PbCl2-type BaI2, uniaxial strain ∥ [100]: +2.25% by GW (G₀W₀@PBEsol) -> calculated bandgap energy 5.0 eV
TlGaSSe, sheet by HSE06@PBE -> calculated bandgap energy 2.2 eV
CrPS4 (C2/m, #12), -0.75% isotropic strain within the (001) plane by DFT-LDA -> calculated bandgap energy 0.4 eV; vs lab value: unstrained CrPS4 (C2/m): optical gap 1.4 eV (optical absorption edge)
ZrGeSi2O8 (P3, #143), 4 GPa by PBE0@PBE -> calculated bandgap energy 7.4 eV